formula & system & lab value & method & volume per atom [Å³ per atom] \\
\hline
chalcopyrite AgAlTe$_2$ & under 3 GPa & AgAlTe2 (I-42d) at ambient pressure: volume = 29.31 Å³/atom (diffraction) & hybrid DFT (HSE06) & 29.1 \\